Mn1 Ni5 (#189), -0.75% equibiaxial strain in (0001)
functional: HSE06
remark: doubtful
cell volume per atom: 11.5 A^3/atom

Na1 Sb1 (#14)
functional: r2SCAN
cell volume per atom: 29.7 A^3/atom
observed: volume = 29.80 Å³/atom (diffraction)

Au4 Ni1 (#139)
functional: r2SCAN
cell volume per atom: 16.1 A^3/atom

B2 Cu3 Dy1 (#191)
functional: r2SCAN
cell volume per atom: 11.9 A^3/atom

Al1 Cu3 Mn2 (#99)
functional: PET-OMat-S (machine-learned potential)
cell volume per atom: 12.8 A^3/atom

Al1 Hg7 (#225)
functional: HISS
cell volume per atom: 23.3 A^3/atom

N (P63/mmc), -1% biaxial strain in the (0001) plane
functional: PET-OMat-S+D3(BJ) (machine-learned potential)
cell volume per atom: 21.6 A^3/atom

Cu1 Ni5 (#187), -0.75% equibiaxial strain in (0001)
functional: r2SCAN
cell volume per atom: 10.6 A^3/atom

YPdGeSi (Cmcm), +0.5% biaxial strain in the (010) plane
functional: r2SCAN
cell volume per atom: 18.7 A^3/atom

Au4 Pd1 Y1 (#63)
functional: r2SCAN
cell volume per atom: 18.6 A^3/atom

C$_6$H$_2$B$_2$Cl$_2$O$_4$ (#2), external pressure of 4 GPa
functional: HSE06+D3
cell volume per atom: 10.9 A^3/atom
observed: C6H2B2Cl2O4 (P-1) at ambient pressure: volume = 13.04 Å³/atom (100 K, diffraction)

In1 Nb1 Ru2 (#225)
functional: PET-OMat-S (machine-learned potential)
cell volume per atom: 16.3 A^3/atom

C4H8N10O8 (P-1)
functional: LDA
cell volume per atom: 9.0 A^3/atom
observed: volume = 9.79 Å³/atom (296 K, diffraction)

Be2 Mg3 Se2 Te3 (#160)
functional: HSE06
cell volume per atom: 26.2 A^3/atom

ordered Zr$_{0.5}$Hf$_{0.5}$S$_{1.75}$Se$_{0.25}$ (#8), external pressure of 2 GPa
functional: PBEsol
cell volume per atom: 21.9 A^3/atom

Pb1 Se1 Sn1 Te1 (#25), uniaxially strained by -1% along [100]
functional: PET-OMAD-S (machine-learned potential)
cell volume per atom: 30.2 A^3/atom

ZnSe (P42/mnm)
functional: PET-OMAD-S (machine-learned potential)
cell volume per atom: 23.5 A^3/atom
observed: ZnSe (F-43m): volume = 22.76 Å³/atom (diffraction)

Ge1 Si1 Ta1 (#151), uniaxially strained by -1.6% along [0001]
functional: r2SCAN
cell volume per atom: 15.1 A^3/atom

I2 O1 (#141), external pressure of 0.5 GPa
functional: rev-vdW-DF2
cell volume per atom: 25.4 A^3/atom

NbC (P-6m2), +0.8% uniaxial strain along [0001]
functional: SevenNet-0 (machine-learned potential)
cell volume per atom: 11.9 A^3/atom
observed: unstrained NbC (Fm-3m): volume = 11.16 Å³/atom (diffraction)

ordered Cu$_2$Mg$_{0.5}$Hg$_{0.5}$SnSe$_2$Te$_2$ (#38)
functional: PBEsol
cell volume per atom: 26.6 A^3/atom

Al6 As2 N3 Sb1 (#8)
functional: r2SCAN
cell volume per atom: 16.4 A^3/atom

C$_6$H$_8$FNO$_2$ (#76)
functional: SevenNet-0+D3(BJ) (machine-learned potential)
cell volume per atom: 8.4 A^3/atom
observed: volume = 8.45 Å³/atom (150 K, diffraction)

Ni7 Pb1 (#187)
functional: SevenNet-0 (machine-learned potential)
cell volume per atom: 12.3 A^3/atom